Calculated properties

With r2SCAN+rVV10, we obtain for Ga2S3 (gallium(III) sulfide) [No. 44] a net magnetization of 0.00 μ_B/atom.

Calculations on CaZn2Sb2 [No. 164] with HSE yield a calculated band-gap energy of 0.51 eV. Experimentally, CaZn2Sb2 (P-3m1) has a band gap of 0.26 eV (polycrystal, thermal gap from the Seebeck maximum).

Calculations on HgAs2 [No. 33] (temperature: 300) with Boltzmann equation in r2SCAN yield an average lattice thermal conductivity at 300 K from the Boltzmann transport equation with r2SCAN of 0.80 W/(m K), a lowest principal lattice thermal conductivity at 300 K from the phonon Boltzmann equation with r2SCAN force constants of 0.60 W/(m K), a max-to-min anisotropy ratio of the phonon thermal conductivity at 300 K from r²SCAN BTE calculations of 1.62, a mean fractional phonon linewidth at T = 300 K from r²SCAN Boltzmann transport calculations of 3.45 % and a ratio of coherence conductivity κc to total lattice thermal conductivity κL at 300 K (BTE with the r2SCAN functional) of 8.47 %.

With r²SCAN, we obtain for BiReO4 [Cmcm] a calculated band-gap energy of 0.00 eV.

Calculations on Nb4C3S2 [No. 164] (spin-orbit: if heavy) with r²SCAN yield an ω_log (r2SCAN, with any SOC correction) of 28.1 meV and a r2SCAN λ⟨ω²⟩ with spin-orbit correction where applied of 477 meV².

With r2SCAN+rVV10, we obtain for CaPbSe2 [No. 166] a density ρ of 6.12 g/cm^3, a ΔE vs. competing phases of 17 meV/atom and a cohesive energy of the solid of 4.17 eV atom⁻¹.

Calculations on Hf2Co2SnTe [No. 115] with r2SCAN+rVV10 yield a net magnetization of 0.00 μ_B/atom.

With r²SCAN, we obtain for ordered Sn0.625Ge0.125Si0.25 [No. 82] a density ρ of 5.09 g/cm^3, a ΔE vs. competing phases of 98 meV/atom and a cohesive energy of the solid of 3.59 eV atom⁻¹.

With r2SCAN+rVV10, we obtain for Sn8Si4TeSe5S10 [P1] an elastic shear modulus of 12 GPa and a modulus of elasticity of 30 GPa.

Calculations on ilmenite-type nickel titanate with r2SCAN+U with the gap of HSE06, with independent particles yield a 193 nm k value of the film of 0.98 and a Re(ñ) of the film at 193 nm of 2.40.

With r²SCAN, we obtain for AgZnSiTe3 [No. 14] a bulk modulus B0 of 26 GPa.

Calculations on a (310)-oriented surface of AgSi2As3 [No. 36] with r²SCAN yield a surface formation energy of 0.61 J/m2.

With r2SCAN+rVV10, we obtain for In3Ta2O6 [P63/mcm] a density ρ of 7.58 g/cm^3, a ΔE vs. competing phases of 68 meV/atom, a cohesive energy of the solid of 6.03 eV atom⁻¹ and a N(EF) of 0.12 per eV per atom.

With r²SCAN, we obtain for BaSiI [No. 82] a V/N of 42.6 Å^3/atom.

With r2SCAN+rVV10, we obtain for ordered Hg0.25Zn0.75Se [No. 215] (temperature: 300, grain: 50) a c-axis lattice thermal conductivity at 300 K from the Boltzmann transport equation with r2SCAN of 2.88 W/(m K) and a fraction of lattice thermal conductivity κL retained in 50 nm grains at 300 K in r2SCAN with van der Waals interactions of 66 %.

With Boltzmann equation in r2SCAN, we obtain for Ag3Sn5P6 [I-43m] (temperature: 300) a r²SCAN-calculated mean κph at 300 K of 0.58 W/(m K), a lowest principal lattice thermal conductivity at 300 K from the phonon Boltzmann equation with r2SCAN force constants of 0.58 W/(m K), a max-to-min anisotropy ratio of the phonon thermal conductivity at 300 K from r²SCAN BTE calculations of 1.00, a mean fractional phonon linewidth at T = 300 K from r²SCAN Boltzmann transport calculations of 6.90 % and a ratio of coherence conductivity κc to total lattice thermal conductivity κL at 300 K (BTE with the r2SCAN functional) of 41.00 %.